At the HSE06 level, La3O7 (C2/m, monoclinic) shows a computed bandgap energy of 2.10 eV.
At the HSE06 level, LiAsN2 (I-42d) shows a computed bandgap energy of 5.08 eV.
According to LDA, Sb7Te (P3m1, trigonal) has a computed bandgap energy of 0.00 eV.
At the GW (G0W0 from r2SCAN) level, cubic trimagnesium dinitride shows a computed bandgap energy of 3.29 eV. In the lab, it shows a band gap of 2.8 eV (anti-bixbyite).
According to PBE0, Ca2HfTiO6 (P21/c) has a computed bandgap energy of 5.42 eV.
According to HSE06, AlAs2CuRb2 (Ibam, orthorhombic) has a computed bandgap energy of 1.33 eV.
According to HSE06, Rb2S4SeThZn2 (C2/c, monoclinic) has a computed bandgap energy of 2.42 eV.
At the HSE06 level, HfO4Pb (Cmmm, orthorhombic) shows a computed bandgap energy of 2.49 eV.
At the HSE06 level, Ga2Mg2N4Sr (P4/m, tetragonal) shows a computed bandgap energy of 2.87 eV.
At the HSE06 level, Mg2O9Ta2V2 (P-3c1, trigonal) shows a computed bandgap energy of 2.66 eV.
At the r2SCAN level, AlPt2Zn (I4/mmm, tetragonal) shows a computed bandgap energy of 0.00 eV.
According to HSE06+D3, O12SW3 (P1, triclinic) has a computed bandgap energy of 2.68 eV.
According to HSE06, CoN3NaSr2 (P21/m, monoclinic) has a computed bandgap energy of 1.09 eV.
At the HSE06 level, SrAgAsO4 (Cmcm) shows a computed bandgap energy of 3.18 eV.
At the r2SCAN level, BaMg2(AsO4)2 (R-3) shows a computed bandgap energy of 4.58 eV.
According to r2SCAN, AsPPt (P213, cubic) has a computed bandgap energy of 0.81 eV.
At the HSE06 level, calcium carbodiimide (R-3m, rhombohedral) shows a computed bandgap energy of 4.77 eV.
At the HSEsol level, BiGe15PoSb31Zn16 (P1, triclinic) shows a computed bandgap energy of 0.62 eV.
At the r2SCAN+U level, O7Ti2W (C2/m, monoclinic) shows a computed bandgap energy of 1.41 eV.
According to HSE06, In22MgS48Sc8Tc (P1, triclinic) has a computed bandgap energy of 1.95 eV.
According to HSE06, Ag2BeO4 (P4/nmm, tetragonal) has a computed bandgap energy of 2.12 eV.
According to HSEsol, Ga4N16Sb3TaZn8 (P1, triclinic) has a computed bandgap energy of 2.46 eV.
At the DD-RSH-CAM with spin-orbit coupling level, BeHgS2 (I-42d, tetragonal) shows a computed bandgap energy of 2.84 eV.
At the HSE06 level, NaGdZn6Ni12O32 (Cm) shows a computed bandgap energy of 2.29 eV.
At the r2SCAN level, S7Sc37Si30 (Cmmm, orthorhombic) shows a computed bandgap energy of 0.00 eV.
At the HSE06 level, tristrontium magnesium disilicate (C2/c, monoclinic) shows a computed bandgap energy of 6.58 eV. As measured, Sr3MgSi2O8 (monoclinic P21/a, P21/c) has a band gap of 5.96 eV (powder, diffuse reflectance spectroscopy).
At the LDA level, beryllium aluminum oxide (Fd-3m, cubic) shows a computed bandgap energy of 6.96 eV. As measured, BeAl2O4 (Pnma) has a band gap of 9.0 eV (single crystal, 300 K, estimate from VUV reflection and luminescence excitation spectra).
According to r2SCAN, Mg7Y2 (R3m, rhombohedral) has a computed bandgap energy of 0.00 eV.
According to DD-RSH-CAM with spin-orbit coupling, Ge3O16Ti3Zn4 (R32, rhombohedral) has a computed bandgap energy of 6.60 eV.
According to r2SCAN, Co3NiSi8 (P4/mmm) has a computed bandgap energy of 0.00 eV.
At the HSE06 level, Ag7As8CdCuO32Sr7 (Cm, monoclinic) shows a computed bandgap energy of 2.24 eV.
At the DD-r2SCANH with spin-orbit coupling level, AgCu2KNa2P2 (C2/m, monoclinic) shows a computed bandgap energy of 1.19 eV.